Computed values

Formula, Space group, Case, measured, Functional, Remark, Result
Ti3V3C2N4, P3m1, -, -, DFT (PBEsol), -, electronic density of states near the Fermi level (within about 0.4 eV) 0.468 states/eV per atom; polycrystalline shear modulus in the Voigt-Reuss-Hill approximation 206.2 GPa; aggregate Young's modulus Y (VRH) 506.6 GPa; C11 584.5 GPa; C12 169.9 GPa; C13 180.9 GPa
cobalt digermanide, Cmce, +1.5% (001) biaxial strain, -, OFR2, -, electronic density of states near the Fermi level (within about 0.4 eV) 0.458 states/eV per atom
MgMo2O4, Fd-3m, -, -, r2SCAN meta-GGA, -, electronic density of states near the Fermi level (within about 0.4 eV) 0.474 states/eV per atom
SrCaCoAl, Cm, -, -, HSE12, -, electronic density of states near the Fermi level (within about 0.4 eV) 0.582 states/eV per atom
SrAgI₃Br₃, P1, -, -, SOGGA, -, electronic density of states near the Fermi level (within about 0.4 eV) 0.337 states/eV per atom
NaTe, P6₃/mmc, -, -, r2SCAN meta-GGA, -, electronic density of states near the Fermi level (within about 0.4 eV) 0.412 states/eV per atom
CaCdRuZn₃, R3m, -, -, optPBE-vdW, -, electronic density of states near the Fermi level (within about 0.4 eV) 0.393 states/eV per atom
Zr3TiV4Ge4, I4mm, -, -, SOGGA, -, electronic density of states near the Fermi level (within about 0.4 eV) 0.521 states/eV per atom
BaMgGe, P4/nmm, -, -, r²SCAN+SOC, -, electronic density of states near the Fermi level (within about 0.4 eV) 0.115 states/eV per atom
Pt2PdAl, P4/mbm, -, -, HSE06 hybrid DFT, -, electronic density of states near the Fermi level (within about 0.4 eV) 0.454 states/eV per atom
Sc₆B₂InSn, Fm3̄m, -, -, DFT (PBEsol), -, electronic density of states near the Fermi level (within about 0.4 eV) 0.702 states/eV per atom; polycrystalline shear modulus in the Voigt-Reuss-Hill approximation 68.13 GPa; aggregate Young's modulus Y (VRH) 161.8 GPa; maximum zone-centre vibrational frequency of the computational cell 548.2 cm-1; ΔH_mix relative to Sc₃BSn (Pm3̄m) and Sc₃BIn (Pm3̄m) -6.360 meV atom⁻¹; νH 0.187
Ag₂Cu₂BiSb, P4̄m2, -, -, HISS, -, electronic density of states near the Fermi level (within about 0.4 eV) 0.312 states/eV per atom; ΔH_mix relative to AgCuSb (F4̄3m) and AgCuBi (F4̄3m) -0.489 meV atom⁻¹
TiMo5, P2/m, -, -, HSE06 hybrid DFT, -, electronic density of states near the Fermi level (within about 0.4 eV) 0.396 states/eV per atom
Zr₃As₄, I4̄3d, -, -, SG4, -, electronic density of states near the Fermi level (within about 0.4 eV) 0.263 states/eV per atom
Ca3Hf3Sb2P4, P-1, -, -, r2SCAN meta-GGA, -, electronic density of states near the Fermi level (within about 0.4 eV) 0.162 states/eV per atom
TaTiNb₄Si₄, P4/m, -, -, MS2, -, electronic density of states near the Fermi level (within about 0.4 eV) 0.482 states/eV per atom; ΔH_mix relative to TiNb₂Si₂ (P4/mbm) and TaNb₂Si₂ (P4/mbm) -1.853 meV atom⁻¹
RuCo₂NiSi₈, P4/mmm, +1% (001) biaxial strain, -, HSE06 hybrid DFT, doubtful, electronic density of states near the Fermi level (within about 0.4 eV) 0.264 states/eV per atom
Hf₃ZrSi₂, Fmm2, -, -, SCAN, -, electronic density of states near the Fermi level (within about 0.4 eV) 0.425 states/eV per atom
Sc₆Bi₂PS₃, C2/m, -, -, DFT (PBEsol), -, electronic density of states near the Fermi level (within about 0.4 eV) 0.438 states/eV per atom
Mg₄NbS₅, I4/m, -, -, SG4, -, electronic density of states near the Fermi level (within about 0.4 eV) 0.448 states/eV per atom
CrRh₂Sn, I4/mmm, -1% uniaxial strain parallel to [110], -, rev-vdW-DF2+SOC, -, electronic density of states near the Fermi level (within about 0.4 eV) 0.603 states/eV per atom; maximum atom-resolved spin moment 2.766 Bohr magnetons; max. abs. orbital moment on a single atom 0.019 Bohr magnetons
TiMoGeC3, P3m1, "+1.6% biaxial strain in the (0001) plane, other dimensions held", -, DFT-LDA, -, electronic density of states near the Fermi level (within about 0.4 eV) 0.208 states/eV per atom
TaNbMoMn, Imm2, -, -, HSE06 hybrid DFT, -, electronic density of states near the Fermi level (within about 0.4 eV) 0.606 states/eV per atom
TiTaC₂, P3̄m1, -, -, r²SCAN+rVV10, -, electronic density of states near the Fermi level (within about 0.4 eV) 0.250 states/eV per atom
Ti₂MoZr₆N₃, C2/m, -, -, DFT (PBEsol), -, electronic density of states near the Fermi level (within about 0.4 eV) 0.747 states/eV per atom
Co₄SiGe, Imma, -, -, HSE06 hybrid DFT, -, electronic density of states near the Fermi level (within about 0.4 eV) 0.271 states/eV per atom; spin polarisation in the vicinity of the Fermi level 18.97 %; maximum atom-resolved spin moment 2.054 Bohr magnetons
MnRu₂Sn, R3̄m, using the MnRu₂Ga cell parameters, "unstrained MnRu2Sn (Fm-3m): ordered moment 3.4 μB (for Mn, 15 K, neutron powder diffraction)", N12, -, electronic density of states near the Fermi level (within about 0.4 eV) 0.616 states/eV per atom; maximum atom-resolved spin moment 2.844 Bohr magnetons
TaVIr₂O₈, Immm, -, -, DFT (PBEsol), -, electronic density of states near the Fermi level (within about 0.4 eV) 0.396 states/eV per atom; spin polarisation in the vicinity of the Fermi level 29.00 %; polycrystalline shear modulus in the Voigt-Reuss-Hill approximation 93.39 GPa; aggregate Young's modulus Y (VRH) 251.2 GPa; maximum atom-resolved spin moment 0.850 Bohr magnetons; νH 0.345
Al₃Si₂N₃O₄, I4̄m2, -, -, r²SCAN+D3(BJ)-ATM, -, electronic density of states near the Fermi level (within about 0.4 eV) 0.128 states/eV per atom
TiPd₂Zn, I4/mmm, -, -, DFT (PBEsol), -, electronic density of states near the Fermi level (within about 0.4 eV) 0.712 states/eV per atom; polycrystalline shear modulus in the Voigt-Reuss-Hill approximation 64.12 GPa; aggregate Young's modulus Y (VRH) 171.9 GPa; maximum zone-centre vibrational frequency of the computational cell 273.6 cm-1; νH 0.340
KRb₃In₄Pb₂Sn₂, I4mm, -, -, DFT-LDA, doubtful, electronic density of states near the Fermi level (within about 0.4 eV) 0.303 states/eV per atom
ZrCuSn, P6̄m2, -, -, TM, -, electronic density of states near the Fermi level (within about 0.4 eV) 0.415 states/eV per atom